Calculated properties

GeO2 [Fddd] by PBEsol → minimum optical phonon frequency ω_min at the Γ point (imaginary modes negative) -121.6 cm^-1, orientationally averaged electronic relative permittivity ε_r,∞ 2.750, mean long-wavelength refractive index 1.658; vs observed: GeO2 (P42/mnm): electronic permittivity 4.1 (in the basal plane); GeO2 (amorphous): refractive index 1.62
Ga2TeSe [R3m], -1.5% biaxial strain in the (0001) plane, other dimensions held by MACE-MPA-0+D3(BJ) (machine-learned potential) → minimum optical phonon frequency ω_min at the Γ point (imaginary modes negative) 52.48 cm^-1